We ran OFR2 on cubic Zn2Si (No. 225) and found that its volume is 16.4 Å³/atom.

We ran PBEsol on tetragonal Rh2Ca2SiGeN2 (No. 99) (superlattice with 1/1 periodicity) and found that its volume is 15.9 Å³/atom.

We ran PBEsol on Ni3Pt (I4/mmm) and found that its volume is 11.6 Å³/atom.

We ran MS-PBEl on quaternary Heusler MnFeCoGa (F-43m) (1 + 1 superlattice) (remark: doubtful) and found that its volume is 11.6 Å³/atom.

We ran r²SCAN on NaLiTiCrSe4 (P2) (2 + 2 superlattice) and found that its volume is 20.1 Å³/atom.

We ran PBEsol on hexagonal Y2N (No. 186) and found that its volume is 20.3 Å³/atom.

We ran SevenNet-0 (machine-learned potential) on hexagonal SnTi4Sb (No. 187) (superlattice with 1/1 periodicity) and found that its volume is 18.5 Å³/atom.

When Fe3Pd4Ni (I4/mmm) is calculated with MACE-MPA-0 (machine-learned potential), the volume is 13.9 Å³/atom.

When monoclinic GaAlAgS3Br (No. 6) (superlattice with 2/2 periodicity) is calculated with HSE06, the volume is 24.2 Å³/atom.

We ran PET-OMat-S (machine-learned potential) on rhombohedral nickel carbide and found that its volume is 9.8 Å³/atom.

When trigonal ordered Fe2In0.5Ga0.5 (No. 164) (superlattice with 2/2 periodicity) is calculated with PET-OMat-S (machine-learned potential), the volume is 13.7 Å³/atom.

We ran MACE-MPA-0 (machine-learned potential) on Fe3Pt4Ni (I4/mmm) and found that its volume is 14.0 Å³/atom.

We ran PET-OMat-S (machine-learned potential) on rhombohedral barium titanate (No. 160) and found that its volume is 13.6 Å³/atom. Experimentally, it has a volume of 12.83 Å³/atom (diffraction).

When cubic AlNb6Sb (No. 210) (superlattice with 2/2 periodicity) is calculated with SevenNet-0 (machine-learned potential), the volume is 18.3 Å³/atom.

When macedonite (lead titanate) is calculated with r²SCAN (remark: doubtful: it relaxed to a cell whose proportions differ from the given one's by over 8%), the volume is 13.0 Å³/atom. In experiments on it, the volume is 12.66 Å³/atom (90 K, diffraction).

When tetragonal MnWTi (No. 107) is calculated with PBEsol, the volume is 13.8 Å³/atom.

We ran r²SCAN on tetragonal CuAuPtFe (No. 119) and found that its volume is 14.2 Å³/atom.

We ran SevenNet-l3i5 (machine-learned potential) on orthorhombic SbNbO4 (No. 36) and found that its volume is 14.7 Å³/atom. Measurements on SbNbO4 (Pna21) find a volume of 13.47 Å³/atom (diffraction).

When tetragonal PbCaP2 (No. 122) is calculated with HSE06, the volume is 29.7 Å³/atom.

We ran HSE06 on tetragonal ordered Sr0.5Ca0.5F2 (No. 123) (superlattice with 3/3 periodicity) and found that its volume is 15.0 Å³/atom.

When CsCl-type AlPd is calculated with EAM (force field), the volume is 16.1 Å³/atom.

When orthorhombic Pt3Al3Nb2 (No. 47) (superlattice with 1/1 periodicity) is calculated with r²SCAN, the volume is 15.6 Å³/atom.

When orthorhombic IrCoTa (No. 47) (superlattice with 1/1 periodicity) is calculated with r²SCAN, the volume is 14.0 Å³/atom.

We ran PBEsol on orthorhombic sodium germanate (Na2GeO3) (No. 36) and found that its volume is 13.8 Å³/atom. Experiment gives Na2GeO3 (Cmc21) a volume of 13.83 Å³/atom (diffraction).